Computed values

With PET-MAD-S 1.6+D3(BJ) (machine-learned potential), we obtain for In2Ga2SSe3 in P3m1 an atomic volume of 25.9 Å^3/atom.
When CsCuCl3 (P6122) at ambient pressure is measured, the volume is 26.94 Å³/atom (diffraction). With CHGNet 0.3.0 (machine-learned potential), we obtain for high-temperature hexagonal CsCuCl<sub>3</sub> (0.5 GPa) an atomic volume of 27.0 Å^3/atom.
In the lab, unstrained TiZn2 (P63/mmc) shows a volume of 15.19 Å³/atom (diffraction). With BLYP, we obtain for C14 TiZn<sub>2</sub> (under biaxial strain of -1.5% in the (0001) plane) an atomic volume of 15.0 Å^3/atom.
Calculations on Sc2GeSiO7 in Cm (-1.6% biaxial strain in the (001) plane) with rigid-ion Morse (force field) yield an atomic volume of 11.9 Å^3/atom.
With CHGNet 0.3.0 (machine-learned potential), we obtain for Ni<sub>2</sub>GeO<sub>4</sub> in Fd-3m, cubic (under biaxial strain of +1.5% in the (001) plane) an atomic volume of 10.5 Å^3/atom.
With DFT (PBE), we obtain for HfCoGe<sub>2</sub>Si<sub>2</sub> in R3m, rhombohedral an atomic volume of 16.4 Å^3/atom.
Measurements on unstrained In2Si2O7 (C2/m) find a volume of 11.89 Å³/atom (300 K, diffraction). Calculations on In<sub>2</sub>Si<sub>2</sub>O<sub>7</sub> in C2/m, monoclinic (under biaxial strain of -1% in the (001) plane) with DFT (PBEsol) yield an atomic volume of 11.9 Å^3/atom.
With MACE-MPA-0 (machine-learned potential), we obtain for LaRhGe<sub>3</sub> in I4mm, tetragonal (under biaxial strain of -1.2% in the (110) plane) an atomic volume of 20.0 Å^3/atom.
Calculations on Ca<sub>2</sub>H<sub>3</sub>PO<sub>6</sub> in P-62m, hexagonal (+3.6% uniaxial strain parallel to [0001]) with r2SCAN meta-GGA yield an atomic volume of 10.6 Å^3/atom.
With MACE-MPA-0 (machine-learned potential), we obtain for Co<sub>2</sub>Pd in P-3m1, trigonal (under biaxial strain of -1.5% in the (0001) plane) an atomic volume of 12.4 Å^3/atom.
With DFT (PBEsol), we obtain for ScCrInC in P-6m2, hexagonal an atomic volume of 14.7 Å^3/atom.
Calculations on GaIn<sub>2</sub>As<sub>3</sub> in Cmcm, orthorhombic (2 GPa) with DFT (PBEsol) yield an atomic volume of 24.5 Å^3/atom.
With PET-OMat-S (machine-learned potential), we obtain for K2AgSbBr6 in Fm-3m an atomic volume of 35.6 Å^3/atom.
Calculations on Sn2SSe in Pmm2 (-1.5% uniaxial strain along [001]) with DFT (PBE) yield an atomic volume of 26.7 Å^3/atom.
With PBE+rVV10L, we obtain for Ba<sub>2</sub>GaTaO<sub>6</sub> in P4/mmm, tetragonal (under biaxial strain of +2.4% in the (100) plane) an atomic volume of 14.1 Å^3/atom.
In the lab, unstrained Hg3SO6 (P31) shows a volume of 14.37 Å³/atom (diffraction). With rev-vdW-DF2, we obtain for schuetteite (Hg<sub>3</sub>SO<sub>6</sub>) in P3<sub>1</sub>21, trigonal (under biaxial strain of -1.2% in the (0001) plane) an atomic volume of 14.8 Å^3/atom.
Calculations on Mg<sub>3</sub>SeTe<sub>2</sub> in I-4m2, tetragonal with DFT (PBEsol) (remark: doubtful) yield an atomic volume of 30.8 Å^3/atom.
With PET-OMat-S+D3(BJ) (machine-learned potential), we obtain for WSSe in P-3m1, trigonal (under biaxial strain of +3% in the (0001) plane) an atomic volume of 19.6 Å^3/atom.
With MACE-MPA-0 (machine-learned potential), we obtain for Hg<sub>2</sub>PF in R3m, rhombohedral (4.5 GPa) an atomic volume of 18.5 Å^3/atom.
Calculations on Sr<sub>2</sub>CdSn<sub>3</sub>O<sub>9</sub> in P4/mmm, tetragonal (4.5 GPa) with DFT (PBEsol) yield an atomic volume of 12.9 Å^3/atom.
With GFN1-xTB (tight binding), we obtain for TiGe<sub>3</sub>C<sub>4</sub> in P3m1, trigonal an atomic volume of 12.2 Å^3/atom.
With PBE+D3(BJ), we obtain for TiSn<sub>2</sub>S<sub>6</sub> in P-3m1, trigonal an atomic volume of 21.1 Å^3/atom.
Calculations on ZrPtGe2 in Pmn21 with DFT (PBEsol) yield an atomic volume of 17.4 Å^3/atom.
With DFT (PBEsol), we obtain for InLiO in P4/mmm, tetragonal an atomic volume of 13.2 Å^3/atom.